Simulation summary

| Crystal | Symmetry | Case | Theory | Remark | Result | experimental value |
|---|---|---|---|---|---|---|
| monoclinic gallium(III) oxide | - | (100) facet, t_film = 18.2 Å | PBE0@PBE | - | calculated minimum direct band gap 4.407 eV | bulk Ga2O3 (β, C2/m): smallest direct gap = 4.9 eV (ARPES) |
| vacancy-ordered double perovskite Cs2PtCl6 | Fm-3m | - | DFT (LDA) | - | conduction-band effective mass 0.65 mₑ | - |
| InP (indium phosphide) | - | slab model of the (110) surface, thickness of about 8 Å, with substitution of the outermost P by As | DFT-PBEsol | - | E_vac − E_CBM 3.85 eV | - |
| pyrite copper disulfide | - | (001) facet, t_film = 11.5 Å | r2SCAN+D3(BJ) | doubtful: it includes the strain energy of another functional's geometry | specific surface energy 0.45 J/m2 | - |
| Al₂GaAs₃ | I4̄m2, tetragonal | (100) facet, t_film = 8.0 Å | DFT-PBE | - | ionisation energy 5.23 eV | - |
| CdMgSTe | P3m1, trigonal | (112̄0) facet, t_film = 4.3 Å | HSE06@PBE | - | calculated band gap 3.49 eV | - |
| Sn₃SiO₈ | Pmmm, orthorhombic | - | MACE-MPA-0+D3(BJ) (machine-learned potential) | - | enthalpy of formation -2.04 eV/atom | - |
| AlInPAs | Cm, monoclinic | - | DFT-PBE | - | avg. distance from Al to its 4 NNs 2.439 angstrom; avg. distance from In to its 4 NNs 2.616 angstrom | - |
| WC-type niobium nitride | - | (112̄0) facet, t_film = 4.4 Å | DFT-PBEsol | - | E_vac − EF 3.87 eV | NbN (phase not stated): work function = 3.92 eV |
| NbSnS₃Se | P3m1, trigonal | point defect Cl_S (site 1 of 3), doped with 16.7% chlorine | PBE+D3(BJ) | - | cell length a 3.555 angstrom; unit-cell parameter c 11.77 angstrom; average distance from the impurity site to the 3 nearest atoms 2.621 angstrom; relative change in volume per atom 1.681 % | - |
| SiGe₅N₈ | I4̄, tetragonal | point defect Si_Ge× (site 1 of 2), 28-atom supercell, referenced to the pure elements | DFT-r2SCAN | doubtful: it includes the strain energy of another functional's geometry | formation energy E_f -2.41 eV | - |
| rock-salt magnesium oxide | - | (110) facet, t_film = 15.0 Å | DFT (LDA) | doubtful: it includes the strain energy of another functional's geometry | specific surface energy 2.47 J/m2 | MgO (Fm-3m): surface energy = 1.2 J/m² (experimental) |
| CdHgZn₃S₅ | R3m, rhombohedral | - | Stillinger-Weber (force field) | - | cell volume per atom 21.7 Å³/atom | - |
| Mg₂OsH₆ | Fm3̄m, cubic | (111) facet, t_film = 7.6 Å | DFT-PBEsol | - | film thickness t from the outermost nuclear positions 5.987 angstrom; min. internuclear distance 1.698 angstrom | - |
| L12 TiNi3 | Pm-3m | - | DFT-PBE | - | calculated density 7.914 g/cm³; mean nearest-neighbor separation 2.552 angstrom; cell length a 3.609 angstrom; avg. distance from Ti to its 12 NNs 2.552 angstrom; avg. distance from Ni to its 12 NNs 2.552 angstrom | - |
| Y₂PtZn | P4/mmm, tetragonal | point defect In_Zn, site fraction 1/8 | DFT-PBE | - | density of states N(E) averaged over approximately EF ± 0.4 eV 0.611 states/eV per atom | - |
| Mg₂Si (magnesium silicide) | Fm3̄m, cubic | (110) facet, t_film = 6.7 Å | DFT-PBEsol | - | specific surface energy 0.95 J/m2 | - |
| cubic silver(I) oxide | - | (111) facet, t_film = 10.9 Å | RPBE | - | E_vac − E_CBM 4.31 eV | - |
| Nb2WMo | Cmmm | (010) surface, 6.8 Å film | DFT-r2SCAN | doubtful: it includes the strain energy of another functional's geometry | specific surface energy 2.79 J/m2 | - |
| YScIn₂N₄ | P4/mmm, tetragonal | point defect V_N× (next to 2 In and 4 Y), 32-site supercell | DFT-PBE | doubtful | density of states N(E) averaged over approximately EF ± 0.4 eV 0.092 states/eV per atom | - |
| CsI3 | Pnma | - | PBE0@PBE | - | calculated minimum direct band gap 3.479 eV | band gap = 1.79 eV (single crystal) |
| Hf2TiN3 | P-3m1 | - | DFT-PBEsol | - | cell length a 3.134 angstrom; unit-cell parameter c 7.606 angstrom; calculated density 11.47 g/cm³; mean nearest-neighbor separation 2.196 angstrom; min. internuclear distance 2.166 angstrom | - |
| TaWSSe3 | P3m1 | neutral Se interstitial, 24-atom cell, from the pure elements | PET-OMat-S (machine-learned potential) | doubtful: it includes the strain energy of another functional's geometry | formation energy E_f 3.55 eV | - |
| CoCuSn | P6₃/mmc, hexagonal | (112̄0) facet, t_film = 4.2 Å | DFT-PBEsol | - | E_vac − EF 4.34 eV | - |